DFT results

DFT (r2SCAN) gives SnSi7C8 [Cm] a calculated band gap of 1.97 eV. HSE03 gives stannic sulfide [Pa-3] a calculated band gap of 0.00 eV. Experiment gives SnS2 (CdI2 type, P-3m1) a band gap of 2.21 eV (single crystal, 300 K, indirect, allowed transitions, optical absorption). HSEsol gives LaGdV2O6 (lanthanum gadolinium vanadium oxide) [P4/mmm] (remark: not the ground state) a calculated band gap of 0.00 eV. revTPSS gives CoNiAl2 [P21] (-3% uniaxial strain along [100]) a calculated band gap of 0.00 eV. HSE03 predicts that NaGe3P3 [Pmc21] ((001) biaxial strain, ε_∥ = -3%, ε_⊥ = 0) has a calculated band gap of 1.52 eV. In the lab, unstrained NaGe3P3 (Pmc21) shows a band gap of 2.06 eV (powder, diffuse reflectance). GW (G0W0@PBE) gives magnesium germanium nitride [R3m] a calculated band gap of 1.08 eV. In the lab, MgGeN2 (Pna21) shows a band gap of 4.28 eV (film, optical transmittance). DFT (r2SCAN) gives HfTi3O8 [I-42m] (on the lattice of HfZr3O8) a calculated band gap of 2.43 eV. AM05 gives ZrSnS4 (zirconium tin sulfide) [P-4m2] a calculated band gap of 0.00 eV. PBE+D3(BJ) predicts that ordered SnS0.6Se1.4 [Cm] (+6.75% shear, axes [010] and [100]) has a calculated band gap of 0.34 eV. DFT (PBE) gives ZrO2 [Fm-3m] (at 16 GPa) a calculated band gap of 3.56 eV. Experimentally, ZrO2 (cubic fluorite, Fm-3m) at ambient pressure has a band gap of 5.8 eV (indirect). DFT (r2SCAN) gives RuNb2N3 (ruthenium niobium nitride) [P-62m] a calculated band gap of 0.00 eV. hybrid DFT (HSE06) predicts that ordered Sn0.25Ge0.75 [P-3m1] (+4.5% (0001) biaxial strain) has a calculated band gap of 0.00 eV. GW (G0W0@PBE) predicts that 4H-carborundum [P63mc] (at a pressure of 12 GPa) has a calculated band gap of 3.16 eV. In experiments on SiC (4H, P63mc) at ambient pressure, the band gap is 3.26 eV (below 5 K). HSE06@PBE predicts that Si5Ge7 [Cm] (at a pressure of 2 GPa) has a calculated band gap of 0.78 eV. HSE06@PBE gives a 2D form of gallium monosulfide (in-plane strain: -1.5%, biaxial) a calculated band gap of 3.58 eV. DFT-LDA predicts that a 2D form of Sc2Pb2S5 (scandium lead sulfide) has a calculated band gap of 0.43 eV. DFT-LDA predicts that ScGaZnO4 [R3m] (on the lattice of InGaZnO4) has a calculated band gap of 2.23 eV. PBEsol0 predicts that ordered AlSe0.5S0.5 [P-6m2] (+1.6% (0001) biaxial strain) has a calculated band gap of 2.53 eV. PBE0@PBE predicts that high tridymite (silicon(IV) oxide) has a calculated band gap of 7.94 eV. Measurements on SiO2 (phase not stated) find a band gap of 9.0 eV (300 K). DFT (PBEsol) gives TiTaAl6 intermetallic [Cmmm] a calculated band gap of 0.00 eV. PBE+D3(BJ) gives AuBiCl4 (gold bismuth chloride) [C2/m] a calculated band gap of 1.08 eV. DFT-LDA gives ZrTi2S3Se3 [P3m1] (+1.5% strain applied along the [1-100] axis) a calculated band gap of 0.00 eV. HSEsol gives chalcopyrite copper indium selenide [I-42d] (uniaxial [110] strain of +2.25%, laterally clamped) a calculated band gap of 0.47 eV. In the lab, unstrained CuInSe2 (I-42d) shows a band gap of 1.04 eV (298 K). HSE06@PBE gives orthorhombic caustic soda (+1.5% (001) biaxial strain) a calculated band gap of 4.74 eV. vdW-DF-C09 predicts that Hg4GaVO8 (mercury gallium vanadium oxide) [F222] (+1.8% shear, axes [001] and [010]) has a calculated band gap of 0.84 eV. HSE06@PBE gives MgCdZnSe3 (magnesium cadmium zinc selenide) [P3m1] a calculated band gap of 1.79 eV. PW91 gives TiTa2Si6 (titanium tantalum silicide) [C222] (uniaxial [100] strain of +1.6%, laterally clamped) a calculated band gap of 0.00 eV. revPBE predicts that SrBe3O4 (strontium beryllium oxide) [P-62c] has a calculated band gap of 4.23 eV. DFT (PBE) gives Cu2NiO4 (copper nickel oxide) [Imma] (-1% (001) biaxial strain) a calculated band gap of 0.00 eV. PBE0@PBE gives wurtzite aluminium arsenide [P63mc] ((0001) biaxial strain, ε_∥ = +3%, ε_⊥ = 0) a calculated band gap of 2.59 eV. Experiment gives unstrained AlAs (F-43m) a band gap of 2.16 eV (298 K). HSE06@PBE gives CsLaHf2O6 (cesium lanthanum hafnium oxide) [P4/mmm] a calculated band gap of 4.97 eV. GW (G0W0@PBEsol) predicts that CdZnSeTe [P3m1] has a calculated band gap of 1.25 eV.